Calculations on FeMnPt2 (space group Pmmm, #47) with GGA-PBE yield a ΔEf of -0.33 eV per atom.
With r²SCAN+rVV10, we obtain for K4S8SbSc3 (space group C2/m, #12) a volumetric mass density of 2.97 g/cm³, an E_compound − E_competing phases of 15 meV per atom and an E_coh of 4.48 eV per atom.
With r²SCAN+U, we obtain for Fe2K2O5 (space group C2/m, #12) a volumetric mass density of 3.58 g/cm³ and an E_compound − E_competing phases of 107 meV per atom.
Calculations on BiCsF7Na (space group R3m, #160) with HSEsol yield a magnetic moment of 0.00 μB/atom.
With r²SCAN+rVV10, we obtain for Cr3I7Te (space group P3m1, #156) a calculated energy gap of 0.86 eV.
Calculations on CdN2Si (space group Pna2_1, #33) with r²SCAN yield a magnetic moment of 0.00 μB/atom.
Calculations on Pt2Sn3 (space group P63/mmc) with r²SCAN yield a magnetic moment of 0.00 μB/atom.
As measured, Ag2PSe3 (P212121) has a volume of 22.54 Å³/atom (diffraction). With r²SCAN+D4, we obtain for Ag2PSe3 (space group P-1) a V/N of 23.3 Å3/atom.
With GGA-PBE, we obtain for B2IrOs4SiTa2 (space group P4/mbm, #127) a magnetic moment of 0.00 μB/atom.
With r²SCAN+rVV10, we obtain for U2SbN2 (space group I4/mmm) a magnetic moment of 0.60 μB/atom.
With r²SCAN, we obtain for F2Na5O4V (space group P2_1, #4) an electronic dielectric permittivity εel (r2SCAN meta-GGA) of 2.28.
Calculations on K2O2Zn (space group Ibam, #72) with HSE yield a calculated direct band gap of 3.72 eV.
Calculations on CdCs2GeI6 (space group Amm2, #38) with HSE yield a calculated energy gap of 0.75 eV.
With GGA-PBEsol, we obtain for Li2SrP4O12 (space group C2) a V/N of 13.0 Å3/atom.
Calculations on K4Ra2SnAs4 (space group Pna21) with r²SCAN+rVV10 yield a V/N of 35.7 Å3/atom.
With r²SCAN+rVV10, we obtain for AgNa5Sb2 (space group R-3m, #166) a V/N of 27.3 Å3/atom.
With r²SCAN+U, we obtain for Fe3Cr7O16 (space group P1) a calculated energy gap of 0.14 eV.
With r²SCAN, we obtain for GdN5Pa4 (space group P4/nmm, #129) a calculated energy gap of 0.00 eV.
Calculations on Ni9Si4Th (space group I4_1/amd, #141) with r²SCAN yield a V/N of 13.1 Å3/atom.
Calculations on Ir2O9Sr3 (space group R-3m, #166) with r²SCAN yield a volumetric mass density of 7.43 g/cm³, an E_compound − E_competing phases of 1 meV per atom and an E_coh of 5.11 eV per atom.
Calculations on Ir3Rh2Si3 (space group Pbam, #55) with GGA-PBE yield a V/N of 13.7 Å3/atom.
With r²SCAN, we obtain for LiMn2Fe4S8 (space group P-42m) a highest magnetic moment on any atom of 4.07 μ_B, a saturation magnetic polarisation Js of 0.34 T, a modulus of the electron spin polarization P(EF) of 100 % and a ferromagnetic stabilization energy relative to the lowest competing magnetic order of -363.2 meV per magnetic atom.
With r²SCAN, we obtain for As2Fe2Na (space group Pm, #6) a ΔEf of -0.27 eV per atom.
With diffusion Monte Carlo on cohesion (with LDA's fixed nodes), we obtain for BaBe2N2 (space group I4/mcm, #140) a diffusion Monte Carlo cohesive energy of 4.84 eV per atom.